## GeSi13 in No. 160, +1.2% equibiaxial strain in (0001)
Tersoff (force field) results
elastic strain energy: 3.775 meV/atom
half-trace of the in-plane stress tensor (compression negative): 2.460 GPa

## wurtzite SeZn, +0.8% strain applied along the [0001] axis
Stillinger-Weber (force field) results
elastic strain energy: 0.360 meV/atom
σ (uniaxial, tension positive): 0.639 GPa

## Ba2O6PbZr in No. 123
PBEsol results
average volume per atom: 15.3 Å^3/atom

## HfO12Pb4Sn2Zr in No. 38, +0.5% equibiaxial strain in (100)
PBEsol results
direction-averaged hole mass mh (harmonic mean): 0.633 m_e
elastic strain energy: 0.559 meV/atom
half-trace of the in-plane stress tensor (compression negative): 1.335 GPa

## C5Hf4Zr in No. 166
PBEsol results
unit-cell edge length a: 3.266 Å
cell length c: 39.99 Å
density: 11.67 g/cm3
mean NN distance: 2.306 Å
minimum distance from Hf to its nearest neighbors: 2.302 Å
maximum first-shell bond length around hafnium: 2.306 Å

## PbSi7 in No. 6, in the GeSi7 lattice
revTPSS results
density of states N(E) averaged over approximately EF ± 0.2 eV: 0.092 states/eV per atom

## MnNa6O5 in No. 107
r2SCAN results
magnetization M: 0.25 μ_B/atom

## WTi2 in I4/mmm, -0.75% biaxial strain in the (001) plane
PET-OMAD-S (machine-learned potential) results
elastic strain energy: 0.661 meV/atom
half-trace of the in-plane stress tensor (compression negative): -0.895 GPa

## Na4O3Sn in No. 9, -0.8% equibiaxial strain in (100)
PBEsol results
direction-averaged hole mass mh (harmonic mean): 1.911 m_e
elastic strain energy: 0.570 meV/atom
half-trace of the in-plane stress tensor (compression negative): -0.546 GPa

## Cd2CuGaS4 in No. 121
PBE results
elastic Debye temperature θD: 272.2 K

## NaBaZrBiO6 in P4/nmm, -1% uniaxial strain along [110]
PBE results
average volume per atom: 14.8 Å^3/atom

## Ba2BiPbS6 in C2/m
revPBE results
ΔEf: -0.79 eV/atom

## NaMnH3 in Pm-3m, +0.75% biaxial strain in the (111) plane
PBEsol results
remark: not the ground state
largest atomic spin magnetic moment: 3.778 Bohr magnetons
elastic strain energy: 0.290 meV/atom
half-trace of the in-plane stress tensor (compression negative): 0.792 GPa

## PtS2Se2Sn in No. 156, uniaxial strain ∥ [1-100]: +2.4%, transverse dimensions constant
r²SCAN+D3(BJ) results
mean NN distance: 2.535 Å
minimum distance from Sn to its nearest neighbors: 2.577 Å
maximum first-shell bond length around tin: 2.701 Å

## SnSi4C5 in R3m
PBEsol results
unit-cell edge length a: 3.173 Å
cell length c: 39.21 Å
density: 4.241 g/cm3
mean NN distance: 1.902 Å
minimum distance from Si to its nearest neighbors: 1.850 Å
maximum first-shell bond length around silicon: 1.934 Å

## AlGaN2 in No. 123, -1% strain applied along the [001] axis
PBE results
wavenumber of the lowest-lying optical phonon at the Brillouin zone centre (negative if imaginary): 214.3 cm^-1
average ε∞: 6.614
measured: Al0.5Ga0.5N (alloy, P63mc): electronic permittivity 4.4 (film, in the basal plane, infrared ellipsometry)

## TiTa5Ru6 in P2/m, -1% biaxial strain in the (010) plane
AM05 results
density of states N(E) averaged over approximately EF ± 0.4 eV: 0.605 states/eV per atom

## Ba2YNbO6 in Fm-3m, +1.5% biaxial strain in the (110) plane
PBEsol results
average volume per atom: 15.2 Å^3/atom
measured: unstrained Ba2YNbO6 (Fm-3m): volume 14.99 Å³/atom (diffraction)

## HgP4Pd in No. 7
PET-MAD-S 1.6 (machine-learned potential) results
ΔEf: -0.09 eV/atom

## FeO8P2Sr2 in No. 12
PBE+U results
magnetization M: 0.00 μ_B/atom

## AlClO, 2D slab
PBE results
E_vac − E_VBM: 7.85 eV

## CdI2 in No. 160
PBE+D3(BJ) results
average volume per atom: 35.5 Å^3/atom
measured: volume 35.47 Å³/atom (diffraction)

## Br2MgP2Y2 in No. 160
PET-OMat-S (machine-learned potential) results
shear modulus (VRH average): 12.48 GPa
Young's modulus E in the Hill approximation: 33.35 GPa
elastic stiffness coefficient c11: 66.29 GPa
elastic stiffness coefficient c12: 35.70 GPa
elastic stiffness coefficient c13: 19.93 GPa
elastic stiffness coefficient c33: 39.09 GPa

## Ge3Si2Sn in No. 119, +1.5% (001) biaxial strain, out-of-plane dimension fixed
PBE0 results
theoretical minimum vertical band gap: 1.411 eV

## Li4Na2HgPb in P4/mmm, +1.6% biaxial strain in the (001) plane, other dimensions held
PBEsol results
density of states N(E) averaged over approximately EF ± 0.2 eV: 0.424 states/eV per atom
elastic strain energy: 1.436 meV/atom
half-trace of the in-plane stress tensor (compression negative): 0.767 GPa

## CrO6VW in No. 113, -1.2% equibiaxial strain in (001)
PBEsol results
magnetization M: 0.55 μ_B/atom

## Br3ClNa4 in No. 221
GLLB-SC results
direction-averaged hole mass mh (harmonic mean): 1.276 m_e

## Ge2NiPd in No. 31
PBEsol results
maximum first-shell bond length around palladium: 2.906 Å

## Mn2SeTe in No. 156
PBEsol results
remark: not the ground state
average volume per atom: 27.5 Å^3/atom

## AgB2Ge2Li in No. 164
PET-OMat-S (machine-learned potential) results
remark: without LO-TO splitting
maximum zone-center phonon frequency (no LO-TO splitting): 657 cm^-1

## PtS2 in No. 164, +1% strain applied along the [1-100] axis
GFN1-xTB (tight binding) results
remark: without LO-TO splitting
maximum zone-center phonon frequency (no LO-TO splitting): 450 cm^-1
measured: PtS2 (P-3m1): highest zone-centre phonon 343 cm⁻¹ (film, Raman)

## GaAlP2N4 in Pmm2, on the lattice of GaAlB2N4
PBE+D3(BJ) results
theoretical electronic band gap: 0.00 eV